First-principles data

| formula | space group | system | method | remark | result | expt. |
|---|---|---|---|---|---|---|
| Ba2CN2I2 | No. 12 | (010) slab, thickness t = 7.1 Å | r²SCAN | - | ionization potential 4.9 eV | - |
| Mo5W2 | No. 139 | neutral Mo vacancy (next to 4 Mo and 4 W), 35 atoms per supercell | r²SCAN | - | average outward movement of the atoms coordinating the defect site -0.019 Å; maximum host-atom displacement 0.030 Å | - |
| CuWTi | No. 129 | - | r²SCAN | - | volume 15 Å³/atom | - |
| strontium tungstate | No. 36 | (110) slab, thickness t = 11.2 Å | mBEEF | doubtful: the cells may differ in a second way, such as a distortion that only some of them made, so their differences needn't come from the stated change | ionization potential 6.5 eV | - |
| GaRhFeRu | No. 216 | Mn at the Ru position, 1 out of 8 | PET-OMat-S (machine-learned potential) | - | ΔE_sub 0.5 eV | - |
| Sr3Ni4Sb4 | I-42m | Ca substituting for Sr, 1 in 9 | PBEsol | - | N(E) within ~0.4 eV of EF 0.661 states/eV per atom | - |
| Cu2PtFe | No. 99 | (110) slab, thickness t = 3.8 Å | r²SCAN | - | total magnetic moment per atom 0.9 Bohr magnetons per atom | - |
| Pb4F7I | Cmcm | neutral I-on-Pb antisite (8-fold site), 24-atom cell | DD-PBE0 | doubtful: the cell's symmetry or starting geometry may have kept it from a lower structure | calculated largest gap near EF 2.049 eV; calculated occupied-unoccupied gap 2.017 eV; net spin magnetization integrated over the cell 3 μ_B; largest atomic spin magnetic moment 1.618 μ_B | - |
| AlCuIrZr | No. 216 | - | PBEsol | - | calculated electronic band gap 0.0 eV | - |
| Sc3In2Te6 | C2/m | Cd substituting for In, 1 in 6 | SOGGA11 | doubtful: it includes the strain energy of another functional's geometry | ΔE_sub -0.1 eV | - |
| CaInBr3 | - | (010) film, about 14 Å thick, with Ag for the outermost In | PBEsol | - | average nearest-neighbor distance 2.790 Å; thickness t measured between outermost atomic centres 11.12 Å; distance from a substituent to the closest unsubstituted atom of the slab 2.617 Å | - |
| CN | No. 58 | Ga at the C position, 1 out of 32 | r2SCAN+D3(BJ)-ATM | - | calculated largest gap near EF 2.920 eV; calculated occupied-unoccupied gap 0.146 eV | - |
| AlPt9Ta2 | No. 123 | neutral Ta vacancy, 24 atoms per supercell | BLYP | - | N(E) within ~0.4 eV of EF 0.467 states/eV per atom | - |
| Al2InPAs2 | No. 156 | neutral Al vacancy (site 3 of 4), 48 atoms per supercell | PBEsol | - | average outward movement of the atoms coordinating the defect site -0.040 Å; maximum host-atom displacement 0.137 Å | - |
| hexagonal GaYO3 | No. 185 | Ba at the Y position (site 1 of 2), 1 out of 6 | WC | - | net spin magnetization integrated over the cell 1 μ_B; largest atomic spin magnetic moment 0.228 μ_B | - |
| cubic double perovskite ZnUBa2O6 | - | - | HSE06 | - | a 8.391 Å | a = 8.397 Å (experimental value quoted from Galasso) |
| ZrP2O6F2 | P-3m1 | - | rVV10 | - | G_VRH 29.31 GPa; Young's modulus (Voigt–Reuss–Hill average) 69.90 GPa; elastic tensor component C11 162.6 GPa; elastic tensor component C12 54.59 GPa; elastic tensor component C13 18.54 GPa | - |
| SnZnSe2 | P63mc | sheet, 3 layers | LDA | doubtful: the gap is so narrow that the bands may be crossed or inverted | calculated minimum direct energy gap 0.428 eV | - |
| Ga3Mn | No. 136 | (100) slab, thickness t = 6.2 Å | r²SCAN | doubtful | electron work function 4.0 eV | - |
| ZnCaTeO5 | No. 15 | Cd at the Zn position, 1 out of 4 | rev-vdW-DF2 | doubtful: it includes the strain energy of another functional's geometry | ΔE_sub 1.4 eV | - |
| BaPtZn | P63/mmc | neutral Ba vacancy, 24-atom cell, from the pure elements | PBEsol | - | ΔEf 3.1 eV | - |
| Ba2Se3 | I41md | (110) surface, 12.8 Å film | HISS+SOC | - | calculated minimum direct energy gap 2.373 eV | - |
| SrZn2AlSi | I4mm | neutral Si vacancy, 25-atom cell, from the pure elements | MACE-MPA-0 (machine-learned potential) | - | ΔEf 1.5 eV | - |
| La3Pd2Ag | R-3c | (11-20) surface, 3.8 Å film | HSE06 | doubtful: the cell's symmetry or starting geometry may have kept it from a lower structure | electron work function 2.6 eV | - |
| Ti2MoCu | Fm-3m | (110) surface, 4.3 Å film | HSEsol | doubtful: it includes the strain energy of another functional's geometry | surface energy 2.3 J/m² | - |
| Ga2AuZnMgSr | No. 12 | - | MACE-MPA-0 (machine-learned potential) | - | G_VRH 27.23 GPa; Young's modulus (Voigt–Reuss–Hill average) 69.58 GPa; maximum zone-centre phonon frequency ω_max of the modelled cell 203.2 cm^-1; mixing energy relative to SrMgZn2Ga2 and SrMgAu2Ga2 in the P-3m1 structure -2.580 meV per atom; ν_VRH 0.278; longitudinal sound speed in the polycrystalline material 3.664 km s⁻¹ | - |
| Ti2NbB4 | Immm | - | MACE-MPA-0 (machine-learned potential) | - | G_VRH 205.9 GPa; Young's modulus (Voigt–Reuss–Hill average) 487.9 GPa; ν_VRH 0.185; longitudinal sound speed in the polycrystalline material 9.855 km s⁻¹; transverse acoustic velocity vT in polycrystalline form 6.127 km s⁻¹; θD^el 932.3 K | - |
| B3PN2 | Cmcm | - | rev-vdW-DF2 | - | hole eff. mass (directional harmonic avg.) 0.223 m_e | - |
| LiNbO3-type zinc metastannate | - | - | rigid-ion Morse (force field) | - | bulk modulus 180 GPa | - |
| Cu5Ag | No. 38 | (010) slab, thickness t = 6.6 Å | HISS | doubtful: it includes the strain energy of another functional's geometry | surface energy 1.3 J/m² | - |
| Ga3As2Sb | No. 146 | neutral Sb self-interstitial, 24-atom supercell, referenced to the pure elements | PET-OMat-S (machine-learned potential) | - | ΔEf 3.0 eV | - |
| KAuS3 | C2/c | neutral S vacancy (4-fold site), 30-atom cell | HISS+SOC | - | calculated largest gap near EF 2.731 eV; calculated occupied-unoccupied gap 2.731 eV | - |